Calculated properties

* TlTaS3 in Pnma, (010) surface, 3.5 Å film: HSE06@PBE E_vac − E_CBM 4.55 eV
* silver diphosphide (AgP2) in P21/c, neutral Ag_i, 24-atom cell, P-rich: PBE+D3 (remark: doubtful: it includes the strain energy of another functional's geometry) ΔE_f 2.24 eV
* gold(III) oxide (Au2O3) in Fdd2: SevenNet-l3i5 (machine-learned potential) volume 14.1 A^3/atom; vs observed: volume = 12.95 Å³/atom (diffraction)
* MgS2 in R-3m, (11-20) surface, 7.9 Å film: DFT (r2SCAN) (remark: doubtful: it includes the strain energy of another functional's geometry) γ_surf 0.66 J/m^2
* ordered Mg0.25Zn0.75Se in P-43m: DFT (PBE) hole conductivity effective mass (directional harmonic mean) 0.284 m0, Hill shear modulus 22.81 GPa, aggregate Young's modulus Y (VRH) 59.85 GPa, highest phonon frequency at q = 0 for the cell used in the calculation 286.3 1/cm, mixing enthalpy with respect to F-43m ZnSe and F-43m MgSe 10.15 meV atom⁻¹, polycrystalline Poisson's ratio ν (Hill average) 0.312
* zinc blende beryllium sulfide in F-43m: DFT (r2SCAN) calculated smallest direct gap 6.250 eV
* cesium hexafluorobismuthate (CsBiF6) in R-3: DFT (r2SCAN) volume 18.4 A^3/atom; vs observed: volume = 18.78 Å³/atom (diffraction)
* In3GaSb4 in P-43m: DFT (PBE) polycrystalline longitudinal sound velocity 3.480 km/s, polycrystalline transverse sound velocity 1.932 km/s, Debye temperature derived from elastic moduli 196.1 K